We ran PET-OMat-S (machine-learned potential) on CoPd4Ni3 [P3m1] and found that its bulk modulus is 177 GPa. When the point defect V_Zr^{×} (site 1 of 4) in C3 N4 Zr7 [C2/m] (42-atom cell, from the pure elements) is calculated with r²SCAN, the formation energy is 5.91 eV. When Ga4 H4 K3 Rb1 [Pm] is calculated with SOGGA, the volume is 21.6 Å³/atom. We ran r²SCAN on a (001) surface slab of Fe2 Pt1 (about 11 Å thick, with Co for the outermost Fe) and found that its net magnetic moment is 1.98 μB/atom. We ran EV93 on the point defect Ba_Cs in Al1 Cs1 Te3 [P21/c] (1 in 8) and found that its calculated widest gap near the Fermi level is 0.798 eV and its calculated gap between filled and empty levels is 0.798 eV. We ran PBEsol on the (10-10) Al2 Ir3 Mn1 surface [P-3m1] (14.7 Å film) and found that its density of states within about 0.2 eV of the Fermi level is 0.531 states/eV per atom, its spin polarisation near the Fermi level is 31.13 % and its largest spin moment on one atom is 3.340 μB. We ran SOGGA on the point defect P_N in a sheet of At1 Hf1 N1 (1 in 8) (remark: doubtful: it includes the strain energy of another functional's geometry) and found that its substitution energy is 3.29 eV. When the point defect Ta_Sc in Ni1 Pt9 Sc2 [P4/mmm] (1 in 4) is calculated with PBEsol, the lattice constant a is 3.912 Å, the lattice constant c is 11.72 Å, the mean distance from the doped site to its 12 nearest neighbours is 2.764 Å and the change in volume per atom is -0.063 %. We ran HSE06 on the point defect Ga_Si (3-fold site) in Ni1 Rh1 Sc1 Si3 [C2/m] (1 in 24) and found that its substitution energy is 0.21 eV. We ran PBEsol on the (100) surface of Ta7Nb [I4/mmm] (4.6 Å film) and found that its work function is 4.65 eV. When B2 Fe3 Ni1 [Fmm2] is calculated with LDA, the net magnetic moment is 0.93 μB/atom. We ran PBEsol on the point defect Pb_Cu in Cu1 Mn1 Na1 Se2 [Cm] (1 in 6) (remark: doubtful: it relaxed to a cell whose proportions differ from the given one's by over 8%) and found that its net spin moment of the cell is 1 μB and its largest spin moment on one atom is 3.999 μB. When the point defect V_Ge^{×} in Ge1 La1 Ni1 [P4/nmm] (24-atom cell) is calculated with r²SCAN, the density of states within about 0.4 eV of the Fermi level is 0.774 states/eV per atom. When the (110) Ag1 In4 Mg5 surface [P4/mmm] (6.9 Å film) is calculated with HSE06 (remark: doubtful: it includes the strain energy of another functional's geometry), the surface energy is 0.68 J/m2. When the point defect Se_Cl in matlockite-type calcium hydride chloride (1 in 16) is calculated with r²SCAN, the substitution energy is 3.09 eV. We ran PBEsol on the point defect V_Sr^{×} in Au1 Sn3 Sr2 Zn4 [P-4m2] (30-atom cell, from the pure elements) and found that its formation energy is 3.03 eV. When the (001) Au1 In1 Te2 surface [I-42m] (20.7 Å film) is calculated with LDA (remark: doubtful: the cell may not be fully relaxed), the ionization energy is 5.81 eV. We ran LDA on D03 Fe3Ga [Fm-3m] and found that its largest spin moment on one atom is 2.454 μB. Measurements on it find an ordered moment of 1.7 μB (for Fe). When the (100) Al5 P2 Sb3 surface [Imm2] (4.2 Å film) is calculated with LDA (remark: doubtful: it includes the strain energy of another functional's geometry), the surface energy is 0.70 J/m2. We ran LDA on S3 Se1 Zr2 [C2/m] and found that its mean electron effective mass is 0.49 m_e. When Hf4MoPd [P4/mmm] is calculated with r2SCAN+SOC, the density of states within about 0.4 eV of the Fermi level is 1.137 states/eV per atom. When Co1 Cu4 Pt2 [Immm] is calculated with MACE-MPA-0 (machine-learned potential), the formation energy is -0.04 eV/atom. We ran PBEsol+D3(BJ) on Bi3 Cs4 Na4 Sb1 Tl4 [R3m] (remark: doubtful: it includes the strain energy of another functional's geometry) and found that its energy of mixing from CsNaTlBi and CsNaTlSb in the R3m structure is 0.659 meV/atom. We ran r2SCAN+rVV10 on the (010) Pd3 Rb2 S4 surface [Fddd] (10.7 Å film) (remark: doubtful: it includes the strain energy of another functional's geometry) and found that its surface energy is 0.99 J/m2.